Computed values

Calculations on ZnCd3Te2Se2 (Fmm2) with r²SCAN yield a bulk modulus B_0 of 48 GPa.
Calculations on nitrogen replacing oxygen (N_O) (site 1 of 5) in Y2GeSiO7 (Cm, no. 8) (1 of 21 replaced) with GGA-PBE yield a calculated largest spacing between adjacent energy levels near the Fermi level of 2.853 eV.
Calculations on GeSe2 (Fdd2) with LDA yield a calculated bandgap of 1.2 eV. In the lab, GeSe2 (amorphous) shows an optical gap of 2.2 eV (optical absorption).
Calculations on a freestanding sheet of HfSSe (P3m1, no. 156) (5-layer) with PBE+D3(BJ) yield an energy of cleavage of 0.4 J m⁻².
With r²SCAN, we obtain for the (11-20) surface of ordered PbS0.5Se0.5 (R-3m, no. 166) (4.2 Å thick) a calculated bandgap of 2.0 eV. Experimentally, bulk PbS0.5Se0.5 (alloy, Fm-3m) has a band gap of 0.33 eV (300 K).
Calculations on the (11-20) surface of 4H-ZnS (P63mc) (5.8 Å film) with GGA-PBE yield an E_vac − E_CBM of 3.6 eV. Experimentally, ZnS (zincblende, F-43m) has an electron affinity of 3.9 eV.
Calculations on nitrogen replacing oxygen (N_O) (site 2 of 3) in thortveitite-type indium disilicate (dopant: N, 4.76%) with GGA-PBEsol yield a net spin magnetization integrated over the cell of 1 μB and a highest spin moment of any atom of 0.499 μB.
Calculations on Nb substituting for Hf (site 1 of 2) in Hf3ZrO8 (Amm2) (1 in 6) with r²SCAN (remark: doubtful: two programs disagree under PBEsol) yield a highest spin moment of any atom of 0.767 μB.
With GGA-PBEsol, we obtain for BaNi2Bi2O8 (R-3, no. 148) an average DOS within approximately ±0.4 eV of the Fermi level of 0.390 states/eV per atom, a spin polarisation in the vicinity of the Fermi level of 44.84 % and a highest spin moment of any atom of 0.677 μB.
Calculations on the (010) surface of monoclinic gallium(III) selenide (17.5 Å thick) with GGA-PBE yield an ionisation energy of 5.3 eV.
With GGA-PBEsol, we obtain for a freestanding sheet of HfSeTe a work function Φ of 4.8 eV.
Calculations on the (110) surface of ordered Ta0.25Nb0.75 (Fm-3m, no. 225) (7.0 Å thick) with r²SCAN (remark: doubtful: it includes the strain energy of another functional's geometry) yield an E_surf of 2.3 J m⁻².